DFT results

Calculations on the (11-20) surface of V4AuAsN2 [P-6m2] (7.5 Å film) with WC yield an electronic density of states near the Fermi level (within about 0.2 eV) of 0.753 states/eV per atom. With r²SCAN, we obtain for a (100)-oriented surface of baddeleyite-type TaNO (14.7 Å thick film) an electron affinity of 5.08 eV. Calculations on a neutral Pt vacancy (site 1 of 3) in Sr2CaPt4Ga3 [P-4m2] (30-atom cell) with r²SCAN yield an electronic density of states near the Fermi level (within about 0.4 eV) of 0.458 states/eV per atom. With HISS, we obtain for a sheet of ordered GaTe₀.₂₅Se₀.₂₅S₀.₅ [Pm, no. 6] (thickness of 3 layers) a theoretical direct band gap of 2.135 eV. With TASK, we obtain for a (110)-oriented surface of Ta₂RuNiSn₂ [I-42d, no. 122] (4.3 Å thick film) an E_vac − E_VBM of 4.05 eV. With GGA-PBEsol, we obtain for CrAlB [P2/m, no. 10] a volume per atom of 11.3 Å³/atom. With SevenNet-l3i5 (machine-learned potential), we obtain for ordered CdSnSe₁.₂₅S₀.₂₅Te₀.₅ [I4mm, no. 107] a maximum phonon frequency at Γ (simulation cell) of 197.7 cm-1 and a mixing energy relative to Cd₂Sn₂Se₃Te and Cd₂Sn₂S₃Te in the P4mm structure of 0.787 meV per atom. Calculations on AuBiTe [P2₁3, no. 198] with r²SCAN yield a volume per atom of 28.2 Å³/atom. With MACE-MPA-0 (machine-learned potential), we obtain for Fe on the Si site (site 2 of 4) in Sn₄Si₄C₅Ge₃ [P1, no. 1] (substitution level 1/8) an energy of substitution of 0.87 eV. With GGA-PBEsol, we obtain for a (100)-oriented surface of HfZr₂Ga₂ [P4/mbm, no. 127] (3.6 Å thick film) a surface energy γ of 2.28 J/m^2. With DFT-LDA, we obtain for Zn on the Al site in copper(I) tetrabromoaluminate [P-42c, no. 112] (substitution level 1/4) (remark: doubtful) a total magnetic moment per cell of 0.997 μ_B. With r²SCAN, we obtain for a neutral Se vacancy (site 5 of 5) in MgZn₅SSe₅ [Cm, no. 8] (simulation box of 36 atoms) a mean radial shift ⟨Δr⟩ of the defect's first neighbours (negative if inward) of -0.280 Å and a largest displacement magnitude among host-lattice atoms of 0.677 Å. Calculations on Bi substituting for Ta in Sr3Ta2O7 [I4/mmm] (1 in 4) with r²SCAN yield an a-axis length of 4.097 Å, a lattice parameter c of 21.08 Å, an avg. dopant–NN distance (6 neighbors) of 2.305 Å and a ΔV/V (per-atom volumes) of 5.777 %. Calculations on Ca on the Sr site in tetragonal SrCuO₂ (substitution level 1/8) with HSE yield an electronic density of states near the Fermi level (within about 0.4 eV) of 0.141 states/eV per atom. Calculations on V5Se2S2 [C2/m] with HISS yield an electronic density of states near the Fermi level (within about 0.4 eV) of 0.391 states/eV per atom. With PET-OMat-S (machine-learned potential), we obtain for Au on the Zn site in ZnGa₂SSe₃ [P1, no. 1] (substitution level 1/5) an energy of substitution of 1.93 eV. Calculations on a (11-20)-oriented surface of ordered Hg₀.₂₅Zn₀.₇₅S₀.₇₅Se₀.₂₅ [R3m, no. 160] (7.8 Å thick film) with HSE yield a surface energy γ of 0.30 J/m^2. With r²SCAN, we obtain for a (0001)-oriented surface of Ta₂Nb₅ [R-3m, no. 166] (6.6 Å thick film) a surface energy γ of 2.90 J/m^2. Calculations on V₄Co₂Ni₃ [Fmm2, no. 42] with N12 yield an electronic density of states near the Fermi level (within about 0.4 eV) of 1.299 states/eV per atom. With PET-OMat-S (machine-learned potential), we obtain for BaPbCl₄ [P4/mmm, no. 123] a lowest zone-center optical phonon frequency (negative if imaginary) of 10.33 cm-1. Calculations on AlSnO₃ [P-31m, no. 162] with GGA-PBEsol yield a C13 of 54.18 GPa, a C33 of 158.7 GPa, a C44 of 23.86 GPa, a polycrystalline Poisson's ratio ν (Hill average) of 0.314, an aggregate compressional wave velocity VP of 6.055 km s⁻¹ and an aggregate shear-wave velocity VS of 3.153 km s⁻¹. With r²SCAN, we obtain for Ni on the Al site in Ti₄AlC₃ [P6₃/mmc, no. 194] (25% Ni doping) an a-axis length of 3.071 Å, a lattice parameter c of 23.18 Å, an avg. dopant–NN distance (12 neighbors) of 2.819 Å and a ΔV/V (per-atom volumes) of -1.790 %. Calculations on a neutral Pt-on-Au antisite (next to 5 Ag, 7 Au and 1 Pt) in PtAu₈Ag₆ [R-3, no. 148] (30-atom simulation cell, with respect to the elemental phases) with PET-MAD-S 1.6 (machine-learned potential) yield a formation enthalpy of 0.15 eV. With GGA-PBEsol, we obtain for SrCuBi [P-6m2, no. 187] a C13 of 16.54 GPa, a C33 of 72.12 GPa, a C44 of 21.30 GPa, a polycrystalline Poisson's ratio ν (Hill average) of 0.257, an aggregate compressional wave velocity VP of 3.391 km s⁻¹ and an aggregate shear-wave velocity VS of 1.940 km s⁻¹. Calculations on a neutral native N interstitial in Ta₂Nb₄CN₅ [P-6m2, no. 187] (simulation box of 48 atoms) with HSE yield an electronic density of states near the Fermi level (within about 0.4 eV) of 0.122 states/eV per atom. Calculations on ordered In₀.₆Al₀.₄P₀.₆As₀.₄ [Imm2, no. 44] with sX-LDA yield a theoretical direct band gap of 1.192 eV. Calculations on ordered W₀.₅Mo₀.₅SSe [C2/m, no. 12] with SevenNet-l3i5+D3(BJ) (machine-learned potential) (remark: without LO-TO splitting) yield a highest phonon wavenumber at q = 0 (without LO–TO splitting) of 424 cm-1. With r²SCAN, we obtain for Nb₃MoRu₂ [Cmmm, no. 65] an E_form of -0.28 eV per atom. With r²SCAN, we obtain for Hf on the Ta site (site 2 of 4) in Ta₂NbCN₂ [Cm, no. 8] (substitution level 1/12) an a-axis length of 7.724 Å, a b-axis lattice constant of 2.988 Å, a lattice parameter c of 11.82 Å, an avg. dopant–NN distance (6 neighbors) of 2.287 Å and a ΔV/V (per-atom volumes) of 0.675 %. Calculations on a neutral Ti vacancy (4-fold site) in Ti₅Ni₄P₄ [P-1, no. 2] (26-atom simulation cell, with respect to the elemental phases) with PET-OMat-S (machine-learned potential) yield a formation enthalpy of 2.72 eV. With rev-vdW-DF2, we obtain for the (101) surface of ThCr2Si2-type BaRu2As2 [I4/mmm] (7.8 Å film) a theoretical energy band gap of 0.00 eV. Experimentally, bulk BaRu2As2 (I4/mmm) has a band gap of 0 eV (metallic, no gap). With r²SCAN, we obtain for neutral C at an interstitial site in Zr₃B₄ [Immm, no. 71] (35-atom simulation cell, B-rich chemical potentials) a formation enthalpy of -0.33 eV.